Cu2GeSe3 (P31m) by PET-MAD-S 1.6 (machine-learned potential) -> Hill shear modulus 19.50 GPa, Young's modulus (Voigt–Reuss–Hill average) 52.84 GPa, energy relative to the Imm2 phase 73.72 meV atom⁻¹, isotropic Poisson ratio (VRH) 0.355, polycrystalline longitudinal sound velocity 3.955 km s⁻¹, polycrystalline shear wave velocity 1.876 km s⁻¹ [experiment: Cu2GeSe3 (Imm2): transverse speed of sound 2.41 km/s (298 K, ultrasonic); Cu2GeSe3 (high-temperature cubic, F-43m): longitudinal speed of sound 4.02 km/s (polycrystal, ultrasonic)]
Pt7Cu (Fm-3m) by LAK -> volume 16 Å3/atom [experiment: volume 14.77 Å³/atom (diffraction)]
inverse spinel ferroferric oxide, at 10 GPa by PBEsol -> DOS within ~0.4 eV of EF 0.829 states/eV per atom, spin polarisation near the Fermi level -91.68 %
orthorhombic Mo3 Ta1 (Immm), +1.5% shear strain between [010] and [001] by PBEsol -> minimum optical phonon frequency ω_min at the Γ point (imaginary modes negative) 165.6 1/cm